First-principles data

Formula & Symmetry & System & Method & Theoretical band gap [eV] & expt. \\
\hline
GeSc2Te4 & I-4m2 & (100) surface, 8.9 Å film & DFT-PBEsol & 0.7 & - \\
β-Ga2O3 & C2/m & - & PBE0@PBE & 4.4 & band gap = 4.6 eV (beta, monoclinic, powder, 300 K, diffuse reflectance) \\
Al4Bi3LaO12 & Im-3m, no. 229 & - & HSE06@PBE & 3.9 & - \\
vacancy-ordered double perovskite Br6Cs2Sn & Fm-3m, no. 225 & - & rev-vdW-DF2 & 1.2 & - \\
GeSe4Sn3 & - & atomically thin sheet & revTPSS & 1.0 & - \\
Pb2SSe & P4/mmm, no. 123 & (110) facet, 9.0 Å slab & HSE06@PBE & 1.3 & bulk PbS0.5Se0.5 (alloy, Fm-3m): band gap = 0.33 eV (300 K) \\
MoSSe & P-3m1, no. 164 & atomically thin sheet, layer count 1 & HSE06@PBE & 2.3 & MoSSe (P3m1): optical gap = 1.68 eV (film, 1 layer, photoluminescence) \\
Al3BN4 & - & atomically thin sheet & DFT-HSE06 & 4.0 & - \\
CoFe2Ni & Cm, no. 8 & - & DFT (LDA) & 0.0 & - \\
BGaP2 & P3m1, no. 156 & - & DFT-HSE06 & 1.0 & - \\
CdTe2Zn & R3m, no. 160 & (11-20) facet, 6.6 Å slab & DFT-PBE & 1.8 & - \\
3C-CSi & - & (110) facet, 9.2 Å slab, dangling bonds saturated with H & HSE06+D3(BJ) & 3.0 & bulk CSi (3C, F-43m): band gap = 2.2 eV (298 K) \\